compound & space group & case & experiment & method & remark & result \\
\hline
hexagonal Co$_9$Gd$_2$C$_6$ & No. 191 & - & - & PBE+U & - & calculated lowest unoccupied minus highest occupied band energy on the Brillouin-zone sampling grid (can exceed the band gap, 0 if smaller than 0.1 eV) 0.00 eV \\
trigonal Ti$_2$HfPb$_3$O$_9$ & No. 164 & under biaxial strain of -3% in the (10$\bar{1}$0) plane & - & MACE-MPA-0 (machine-learned potential) & - & cell volume per atom 12.8 Å^3/atom \\
trigonal Zr$_3$HfSe$_8$ & No. 164 & - & - & HSE06+D3(BJ)-ATM & doubtful: the step to a band edge, which was taken from another method's bands, may not hold here & calculated E$_g$ (direct) 0.859 eV \\
monoclinic GaInNAs & No. 8 & - & - & DFT-PBE & - & cell volume per atom 19.4 Å^3/atom \\
rocksalt niobium(IV) carbide & - & - & volume = 11.16 Å³/atom (diffraction) & DFT-PBE & - & cell volume per atom 11.3 Å^3/atom \\
L21 Co$_2$ZnGe & - & in the FeCo$_2$Ge lattice & - & PW91 & - & calculated band gap 0.00 eV \\
VS2 & - & sheet, +3% uniaxial strain in its plane, at right angles to a shortest lattice vector, other dimensions held & - & DFT (LDA) & doubtful & strain energy per atom 7.543 meV per atom \\
Pt2AgCu3 & Pm & - & - & DFT (LDA) & doubtful: it includes the strain energy of another functional's geometry & E$_{form}$ -0.05 eV per atom \\
hexagonal MnSTe & No. 187 & in the ReSTe lattice & - & DFT-PBEsol & - & density of electronic states g(E) within roughly 0.2 eV on either side of the Fermi level 0.729 states/eV per atom; DOS spin polarization near E$_F$ 17.29 %; largest local magnetic moment (spin contribution) 2.118 μB \\
monoclinic WNbSi$_4$ & No. 12 & under biaxial strain of +2.25% in the (100) plane & - & PET-OMat-S (machine-learned potential) & - & strain energy per atom 18.73 meV per atom; average in-plane stress (σ$_{xx}$ + σ$_{yy}$)/2 (tensile > 0) 8.604 GPa \\
MgVPCl & P4/mmm & -2.25% biaxial strain in the (001) plane, other dimensions held & - & DFT-PBE & - & mean distance to the closest neighbouring atom 2.558 Å; shortest Cl–neighbor distance in the first coordination shell 2.558 Å; first-shell Cl bond distance (max.) 2.575 Å \\
zincblende mercuric telluride & - & - & volume = 33.50 Å³/atom (diffraction) & DFT-r2SCAN & - & cell volume per atom 35.6 Å^3/atom \\
orthorhombic ZnMnTe$_2$ & No. 58 & - & - & DFT (LDA) & - & DOS spin polarization near E$_F$ -55.84 %; largest local magnetic moment (spin contribution) 2.752 μB \\
trigonal InGa$_2$N$_3$ & No. 156 & - & - & DFT (LDA) & - & cell volume per atom 12.6 Å^3/atom \\
orthorhombic NiPtCoFe & No. 47 & - & - & SevenNet-l3i5 (machine-learned potential) & without LO-TO splitting & highest-frequency Γ mode without LO–TO splitting 256 cm-1 \\
trigonal platinum(IV) sulfide (PtS$_2$) & No. 164 & under biaxial strain of +2% in the (0001) plane, other dimensions fixed & PtS2 (P-3m1): highest zone-centre phonon = 343 cm⁻¹ (film, Raman) & GFN1-xTB (tight binding) & without LO-TO splitting & highest-frequency Γ mode without LO–TO splitting 270 cm-1 \\
Sc2O3 & R-3c & - & Sc2O3 (Ia-3): band gap = 6.0 eV (approximate) & DFT (LDA) & - & calculated band gap 4.21 eV \\
ScSn3Ge4 & Pm-3m & - & - & DFT-PBE & - & G$_{VRH}$ 11.75 GPa; Hill Young's modulus E$_H$ 33.07 GPa; C$_{11}$ 110.4 GPa; C$_{12}$ 34.06 GPa; C$_{44}$ 3.81 GPa \\
cubic InLa$_3$O & No. 221 & in the Pr$_3$InO lattice & - & r2SCAN+rVV10 & - & bulk modulus B 85 GPa \\
D022 VNi3 & I4/mmm & at 8 GPa & VNi3 (I4/mmm) at ambient pressure: volume = 11.14 Å³/atom (diffraction) & MEAM (force field) & - & cell volume per atom 11.6 Å^3/atom \\
monoclinic Ni$_2$CoRu & No. 12 & - & - & DFT-PBEsol & doubtful: it includes the strain energy of another functional's geometry & E$_{form}$ 0.14 eV per atom \\
orthorhombic NiMnF$_4$ & No. 65 & - & - & DFT-PBEsol & - & first-shell Ni bond distance (max.) 2.036 Å \\
tetragonal Sn$_5$MgO$_6$ & No. 99 & under biaxial strain of -0.75% in the (001) plane & - & CHGNet 0.3.0+D3(BJ) (machine-learned potential) & - & strain energy per atom 0.669 meV per atom; average in-plane stress (σ$_{xx}$ + σ$_{yy}$)/2 (tensile > 0) -0.866 GPa \\
InGa3P4 & P3m1 & - & - & DFT-PBEsol & - & calculated E$_g$ (direct) 0.827 eV \\
tetragonal Nb$_2$BiKO$_6$ & No. 121 & - & - & SevenNet-0 (machine-learned potential) & - & lowest optical phonon frequency at Γ (imaginary shown as negative) -81.52 cm-1 \\
TaNbN2 & C2 & - & - & DFT-PBE & doubtful & average electron effective mass 0.48 m_e \\
B2NAs & P-4m2 & +1% biaxial strain in the (110) plane & - & rSCAN & - & cell volume per atom 9.7 Å^3/atom \\
tetragonal barium diazenide (BaN$_2$) & No. 139 & - & BaN2 (C2/c): volume = 18.39 Å³/atom (295 K, diffraction) & DFT-PBE & - & cell volume per atom 18.8 Å^3/atom \\
cubic HgCs$_2$Te & No. 225 & - & - & DFT-r2SCAN & - & bulk modulus B 13 GPa \\
monoclinic Zr$_3$HfC$_4$ & No. 12 & under biaxial strain of -3% in the (010) plane & - & DFT-PBE & - & first-shell Zr bond distance (max.) 2.342 Å; relative change in the (010) interplanar spacing 1.696 % \\
HfTaAl3C4 & P-6m2 & - & - & DFT-PBEsol & - & cell volume per atom 11.3 Å^3/atom \\
tetragonal ZnHgTe$_2$ & No. 115 & -4.5% strain along [001], no Poisson relaxation & - & DFT-PBE & without LO-TO splitting & highest-frequency Γ mode without LO–TO splitting 176 cm-1 \\